First-principles data

| Compound | Symmetry | System | measured | Functional | Remark | Result |
|---|---|---|---|---|---|---|
| Ba3Lu4O9 | R32 | +2% biaxial strain in the (0001) plane, other dimensions held | - | SevenNet-0 (machine-learned potential) | - | total energy per atom referenced to zero strain 10.78 meV atom⁻¹; avg. in-plane stress (+ = tension) 5.043 GPa |
| In₃GaP₃As | No. 38 | under biaxial strain of +2% in the (001) plane | - | SevenNet-0 (machine-learned potential) | - | frequency of the lowest Γ-point optical mode (negative values denote imaginary frequencies) 58.55 cm-1 |
| CaRhNiSi₂ | No. 119 | uniaxial [110] strain of +2.4%, laterally clamped | - | HSE06 | - | frequency of the lowest Γ-point optical mode (negative values denote imaginary frequencies) 167.3 cm-1 |
| Zr2Pt2GeSn | R3m | - | - | HLE17 | - | hole conductivity effective mass (directional harmonic mean) 0.454 m_0 |
| Ga₂GeTe | No. 122 | under biaxial strain of +1% in the (001) plane | - | HSE06 | - | computed smallest valence-to-conduction band gap at the same k-point 0.909 eV; total energy per atom referenced to zero strain 1.484 meV atom⁻¹; avg. in-plane stress (+ = tension) 0.873 GPa |
| In₂TeS | No. 31 | uniaxial strain ε = +2% along [001] | - | r2SCAN | - | maximum first-shell bond length around sulfur 2.611 angstrom; average lateral strain -1.274 % |
| SrNiRuGe₂ | No. 119 | - | - | MACE-MPA-0 (machine-learned potential) | - | frequency of the lowest Γ-point optical mode (negative values denote imaginary frequencies) 107.3 cm-1 |
| BaPb2N2 | P-3m1 | - | - | HSE06 | - | mean atomic volume 22.5 A^3/atom |
| HfS₃ | No. 11 | applied [100]–[010] shear of +1.8% | unstrained HfS3 (ZrSe3 type, P21/m): optical gap = 2.8 eV (optical absorption) | r2SCANh | - | computed Eg 1.94 eV |
| SrLiSb | No. 187 | at the lattice parameters of SrLiBi | - | PBEsol | without LO-TO splitting | maximum zone-center phonon frequency (no LO-TO splitting) 356 cm-1 |
| TiMoRu₆ | No. 123 | - | - | PBEsol | - | formation energy per atom -0.09 eV per atom |
| alpha-quartz SiO2 | P3221 | +2% biaxial strain in the (0001) plane | unstrained SiO2 (P3121): volume = 12.58 Å³/atom (diffraction) | Vashishta (force field) | - | mean atomic volume 12.9 A^3/atom |